We ran LAK on B82 Ni2In and found that its volume is 14.5 Å³/atom. In experiments on it, the volume is 12.97 Å³/atom (diffraction). We ran revPBE on trigonal In2PAs (P3m1, no. 156) and found that its volume is 28.9 Å³/atom. We ran PET-OMAD-S (machine-learned potential) on orthorhombic Ag5InSnSb (Pmm2, no. 25) and found that its volume is 19.5 Å³/atom. We ran r2SCAN on rhombohedral InAlPSb (R3m, no. 160) ((0001) biaxial strain, ε = +2%) and found that its volume is 28.3 Å³/atom. When trigonal Sn2Si6C7Ge (P3m1, no. 156) is calculated with PET-MAD-S 1.6 (machine-learned potential), the volume is 12.8 Å³/atom. When B2S2Te (I41md) (at 4.5 GPa) is calculated with PET-OMat-S (machine-learned potential), the volume is 16.0 Å³/atom. When TiSiC2 (P63mc) is calculated with PBEsol, the volume is 11.6 Å³/atom. We ran PBE+D3(BJ) on antiperovskite Ca3PbO (Pm-3m, no. 221) and found that its volume is 22.2 Å³/atom. Experimentally, Ca3PbO (Pm-3m) has a volume of 22.77 Å³/atom (diffraction). When rhombohedral Ge3SiO8 (R-3, no. 148) ((10-10) biaxial strain, ε = -3%) is calculated with PET-MAD-S 1.6 (machine-learned potential), the volume is 7.9 Å³/atom. When hexagonal TaNbN2 (P-6m2, no. 187) ((0001) biaxial strain, ε = -1.5%) is calculated with PBE, the volume is 10.5 Å³/atom. We ran PBE on tetragonal Hf9Fe8Ni3 (I4/m, no. 87) and found that its volume is 15.1 Å³/atom. We ran PET-OMat-S (machine-learned potential) on tetragonal CrMoO6 (P4/mbm, no. 127) and found that its volume is 13.1 Å³/atom.